Simulation summary

| formula | space group | system | method | remark | calculated smallest direct gap [eV] | experimental value |
|---|---|---|---|---|---|---|
| potassium auride oxide (K3AuO) | Pm-3m, no. 221 | at 3 GPa | GLLB-SC | - | 2.800 | - |
| boron nitride (BN) | F-43m, no. 216 | +3% uniaxial strain along [110], other dimensions held | GW (G0W0 from PBE) | - | 10.44 | BN (hexagonal (layered), P63/mmc): smallest direct gap = 6.42 eV (film, 300 K, photocurrent excitation spectroscopy) |
| beryllium telluride (BeTe) | F-43m, no. 216 | -0.5% uniaxial strain along [111] | GW (G0W0 from PBEsol) | - | 4.531 | unstrained BeTe (F-43m): smallest direct gap = 4.1 eV (298 K) |
| magnesia (MgO) | Fm-3m, no. 225 | at 9 GPa | GLLB-SC | - | 8.822 | MgO (Fm-3m) at ambient pressure: band gap = 7.8 eV (direct) |
| zinc-blende ZnSe | F-43m, no. 216 | - | GW (G0W0 from PBEsol) | - | 2.333 | band gap = 2.7 eV (bulk) |
| ordered Mg0.5Cd0.5Te | P-4m2, no. 115 | - | HSE06@PBE | - | 2.279 | - |
| fluorite-type SrCl2 | Fm-3m | at 0.5 GPa | optB88-vdW | - | 5.483 | SrCl2 (Fm-3m) at ambient pressure: band gap = 7.5 eV |
| Ba1 Mg2 Sb2 | P-3m1, no. 164 | - | GW (G0W0 from PBE) | - | 2.117 | - |
| B2 N1 P1 | I-42d, no. 122 | - | DFT (PBEsol) | - | 2.210 | - |
| As2 Sr1 Zn2 | P-3m1, no. 164 | - | GW (G0W0 from PBE) | - | 0.927 | - |
| ZnSiN2 | P3m1 | +2% biaxial strain in the (10-10) plane, other dimensions held | hybrid DFT (HSE06) | - | 1.784 | - |
| sphalerite (zinc(II) sulfide) | - | +4.5% shear strain between [001] and [110] | RPBE+D3 | - | 2.163 | unstrained ZnS (sphalerite, F-43m): band gap = 3.6 eV |
| zinc-blende gallium(III) arsenide | - | +1.5% shear strain between [110] and [001] | HSE06@PBE | - | 1.060 | unstrained GaAs (sphalerite, F-43m): band gap = 1.43 eV (at Γ) |
| cubic boron arsenide | F-43m, no. 216 | - | PBE0 | - | 4.852 | smallest direct gap = 4.12 eV (zinc blende, 300 K, spectroscopic ellipsometry) |
| Mg2 O3 Zn1 | I4/mmm, no. 139 | +1.5% biaxial strain in the (001) plane | HSE06@PBE | - | 4.939 | - |
| strontium nitride iodide (Sr2NI) | R-3m, no. 166 | - | HSE06@PBE | - | 3.043 | - |
| thallium bismuth selenide (TlBiSe2) | I4/mcm, no. 140 | - | DFT-LDA | doubtful: the gap is so narrow that the bands may be crossed or inverted | 0.485 | - |
| halite (table salt) | - | at 2 GPa | LDA (VWN) | - | 5.052 | NaCl (cubic, Fm-3m) at ambient pressure: band gap = 8.8 eV |
| Al3 B1 N2 P2 | P-4m2, no. 115 | - | hybrid DFT (HSE06) | - | 1.279 | - |
| rock-salt MgS | Fm-3m | at 5 GPa | r²SCAN+D3(BJ) | - | 5.311 | - |
| antifluorite disodium sulfide | Fm-3m, no. 225 | at 1.5 GPa | GW (G0W0 from PBE) | - | 4.430 | - |
| ZrSiC2 | P3m1 | -4.5% biaxial strain in the (0001) plane | DFT (PBE) | doubtful: the gap is so narrow that the bands may be crossed or inverted | 0.066 | - |
| rock-salt calcia | Fm-3m, no. 225 | at 5 GPa | PBE+D3(BJ) | - | 3.982 | CaO (Fm-3m) at ambient pressure: smallest direct gap = 7.08 eV (assigned to Γ though others put the least direct gap at X, at an unstated temperature) |
| hexagonal delafossite copper scandium oxide | - | - | hybrid DFT (HSE06) | - | 3.763 | CuScO2 (3-layer polytype, R-3m): optical gap = 3.88 eV (powder, UV-vis absorption spectra) |
| 3C-silicon carbide | - | at 5 GPa | GW (G0W0 from PBEsol) | - | 5.649 | SiC (3C, F-43m) at ambient pressure: smallest direct gap = 6.0 eV (298 K) |
| zinc-blende AlAs | F-43m | -2.4% biaxial strain in the (110) plane | HSE06@PBE | - | 2.856 | unstrained AlAs (F-43m): smallest direct gap = 3.01 eV (300 K) |
| LiI | Fm-3m | - | GW (G0W0 from PBE) | - | 6.103 | band gap = 6.1 eV (NaCl structure) |
| Ca1 Mg2 Sb2 | P-3m1, no. 164 | - | GLLB-SC | - | 2.447 | - |
| berndtite (tin(IV) sulfide) | P-3m1, no. 164 | +0.5% biaxial strain in the (0001) plane | PBE0@PBE | - | 3.112 | unstrained SnS2 (CdI2 type, P-3m1): smallest direct gap = 2.88 eV (single crystal, forbidden direct transitions, optical absorption) |
| Al2 Ga1 P3 | I-4m2, no. 119 | - | PBE0@PBE | doubtful: the k-mesh, or the interpolation on it, may be too coarse | 3.223 | - |
| LiBGeO4 | I-4 | at 1.5 GPa | rev-vdW-DF2 | - | 4.981 | - |
| CaAl2Si2-type BaMg2As2 | - | - | DFT (PBEsol) | - | 1.451 | - |